Calculated properties

When RbFeF3 (Pm-3m) is calculated with DFT (LDA) (remark: not the ground state), the magnetic moment is 0.0 μ_B/atom. In the lab, RbFeF3 (phase not stated) shows a saturation moment per atom of 0.103 μB (1.46 K, weak spontaneous moment). We ran DFT-r2SCAN on hexagonal CoAs (P63mc) and found that its mean density of states in a window of roughly ±0.2 eV centred on EF is 0.712 states/eV per atom, its average Fermi velocity is 3.039 10⁵ m/s, its degree of spin polarisation around EF is -35.18 % and its max. atomic spin moment ms is 1.039 μB. We ran DFT-r2SCAN on rhombohedral TiAl2SrO6 (R32) and found that its volume is 10 Å^3/atom. We ran revPBE+D3(BJ) on B6P (R-3m) (+2% biaxial strain in the (10-10) plane, other dimensions held) and found that its calculated band gap Eg is 2.5 eV. Experimentally, unstrained B6P (boron carbide type, R-3m) has a band gap of 3.3 eV (300 K, indirect, E perpendicular to c, optical absorption). When trigonal ZnSiCS (P3m1) (on the lattice of CdSiCS) is calculated with HSE06@PBE, the calculated band gap Eg is 1.6 eV. When orthorhombic GeSe (Cmcm) is calculated with HSE06@PBE, the calculated band gap Eg is 0.8 eV. As measured, GeSe (Pnma) has a band gap of 1.0 eV (single crystal, optical absorption). When orthorhombic V3HfO8 (Immm) is calculated with DFT-PBE (remark: without LO-TO splitting), the top zone-centre optical mode is 725 cm^-1. We ran SevenNet-0 (machine-learned potential) on CrTaN2 (P4/mmm) and found that its lowest Γ-point phonon frequency excluding acoustic modes (imaginary reported as negative) is 46.61 cm^-1.